Compound & Space group & System & Theory & Remark & Result & experimental value \\
\hline
MgZnSe2 & P3m1 & -3% uniaxial strain along [0001], other dimensions held & r2SCAN meta-GGA & - & mean distance to the nearest neighbour 2.460 Å; shortest distance from Zn to its first shell of neighbours 2.429 Å; longest distance from Zn to its first shell of neighbours 2.477 Å & - \\
CdI2-type NiO2 & - & uniaxial [1-100] strain of +1.6% & vdW-DF2 & doubtful: it relaxed to a cell whose proportions differ from the given one's by over 8% & lowest optical phonon at the zone centre (negative if imaginary) 445.5 cm⁻¹ & - \\
NaPSe2 & R3m & - & DFT-LDA & - & calculated band gap 0.19 eV & - \\
Mg2SiS4 & I-42m & - & DFT (PBEsol) & - & static dielectric constant 7.1 & - \\
GaYNa2S4 & I-4 & - & evGW@r2SCAN & - & calculated band gap 5.51 eV & - \\
InY3N & Pm-3m & (001)-plane biaxial strain: +0.75% & r2SCAN meta-GGA & - & density 5.835 g/cm³; mean distance to the nearest neighbour 2.609 Å; shortest distance from Y to its first shell of neighbours 2.396 Å; longest distance from Y to its first shell of neighbours 2.423 Å; strain normal to the (001) plane -0.358 % & - \\
Ti3TaCN3 & P-6m2 & - & DFT (PBEsol) & - & density 6.851 g/cm³; mean distance to the nearest neighbour 2.045 Å; lattice constant a 3.543 Å; lattice constant c 8.442 Å; mean distance from the Ti site to its 4 nearest neighbours 2.054 Å & - \\
YCoGa2 & Cmcm & - & DFT (PBEsol) & - & formation energy -0.58 eV per atom & - \\
Al2Ag2MgBa & P-3m1 & - & DFT (PBEsol) & - & bulk modulus 53 GPa & - \\
ordered Mg0.25Cd0.75At2 & I-42m & - & HSE06+D3 & - & volume 45.2 Å³ per atom & - \\
AuGaIn2O6 & P-1 & - & DFT (PBEsol) & - & formation energy -1.30 eV per atom & - \\
FeMnYSi2 & I-4m2 & - & optB86b-vdW+U & - & calculated band gap 0.00 eV & - \\
B1 CdS & - & uniaxial [111] strain of +0.5% & PBEsol+D3 & - & volume 19.4 Å³ per atom & unstrained CdS (F-43m): volume 24.81 Å³/atom (diffraction) \\
Zr2PdZn3In2 & P-4m2 & - & WC & - & density of states within about 0.2 eV of the Fermi level 0.440 states/eV per atom & - \\
alpha′-InAg3 & - & - & HISS & without LO-TO splitting & highest zone-center phonon frequency 148 cm⁻¹ & - \\
inverse perovskite InSc3N & - & uniaxial [110] strain of -3.6% & r2SCAN+SOC & - & density of states within about 0.2 eV of the Fermi level 0.462 states/eV per atom; energy relative to the unstrained cell 16.40 meV/atom; uniaxial stress, positive in tension -8.521 GPa & - \\